Calculated properties

| Formula | Space group | System | Theory | Remark | Result | experiment |
|---|---|---|---|---|---|---|
| BaSr2O3 | Immm, no. 71 | - | r2SCAN | - | volume 19 Å^3/atom | - |
| NdEuMn4Ge4 | P4/mmm, no. 123 | - | r2SCAN | 4f moments left out; the magnetic order is undecided | largest atomic magnetic moment 6.77 μB; magnetization 0.41 T; abs((N_↑ − N_↓)/(N_↑ + N_↓)) at E_F 25.3 %; energy of the lowest non-ferromagnetic order relative to the ferromagnetic state -90 meV per magnetic atom | - |
| hexagonal antiperovskite Ba3SbN | P63/mmc | - | r2SCAN+rVV10 | - | rigidity modulus 16 GPa; Young's modulus E 42 GPa | - |
| Ti5VC6 | C2/m | (10-1) surface | r2SCAN | - | γ_surf 1.6 J m⁻² | - |
| AgInI4 | I-4 | - | r2SCAN+rVV10 | - | volume 40 Å^3/atom | - |
| orthoferrite SmFeO3 | Pnma | (001) surface | r2SCAN | - | γ_surf 1.4 J m⁻² | - |
| V5Te8 | C2/m, no. 12 | - | r2SCAN | - | volume 25 Å^3/atom | - |
| Ra2GaSbS5 | Pnma, no. 62 | - | r2SCAN+rVV10 | - | volume 28 Å^3/atom | - |
| Mn5O8 | C2/m | - | HSE06 | - | computed band-gap energy 2.7 eV | - |
| Ti5Si4 | Pnma, no. 62 | - | PBEsol+DMFT at 600 K with a fixed double counting, paramagnetic | - | DMFT gap in the paramagnetic phase 0.0 eV; ratio of the DMFT effective mass to the band mass 1.18; Sommerfeld constant per formula unit calculated within DMFT 14.3 mJ/(mol K²); DMFT instantaneous local magnetic moment 1.651 μB; DMFT persistent local moment 0.13 μB | - |
| rock-salt SnS | - | - | r2SCAN | - | bulk modulus B 58 GPa | SnS (alpha): bulk modulus 36.6 GPa |
| Zr2BS | P6_3/mmc, no. 194 | - | r2SCAN | - | net magnetization 0.0 Bohr magnetons per atom | - |
| Cu2MnAl Heusler alloy (111) | - | - | r2SCAN | - | γ_surf 1.8 J m⁻² | - |
| ScRh3Al2 | P-3m1 | (10-14) surface | r2SCAN | - | work function 4.4 eV | - |
| CuAl2-type Ta2Ni (111) | I4/mcm, no. 140 | spin-restricted | r2SCAN | - | work function 4.2 eV | - |
| V3C | C222_1, no. 20 | - | r2SCAN | - | net magnetization 0.0 Bohr magnetons per atom | - |
| calcite-type ScBO3 (01-12) | - | - | r2SCAN | - | γ_surf 1.1 J m⁻² | - |
| K3NS2O6·H2O | P-1, no. 2 | - | diffusion Monte Carlo on cohesion (with LDA's fixed nodes, against r2SCAN) | - | ΔE_coh (DMC − DFT) -0.09 eV atom⁻¹ | - |
| NiPtSi2 | P2_1/m, no. 11 | - | r2SCAN | - | theoretical density 9.51 g/cm^3; energy above the lowest-energy combination of other phases -7 meV/atom; crystal binding energy relative to isolated atoms 5.51 eV atom⁻¹; electronic DOS g(E_F) 0.34 per eV per atom | - |
| 1T-HfS2 | P-3m1, no. 164 | - | HSE06 | - | computed band-gap energy 1.8 eV | band gap 2.0 eV (1T layered) |
| PCl2F | Pnma, no. 62 | - | r2SCAN+rVV10 | - | volume 24 Å^3/atom | - |
| Ca2Sb2O7 | Imma | - | r2SCAN | - | enthalpy of formation -2.4 eV atom⁻¹ | - |
| GdZnIn (10-12) | P6_3/mmc, no. 194 | - | r2SCAN | - | γ_surf 1.0 J m⁻² | - |
| ZnCr2Se4 | Fd-3m | - | HSE06 | - | computed band-gap energy 1.2 eV | band gap 1.3 eV (295 K, optical) |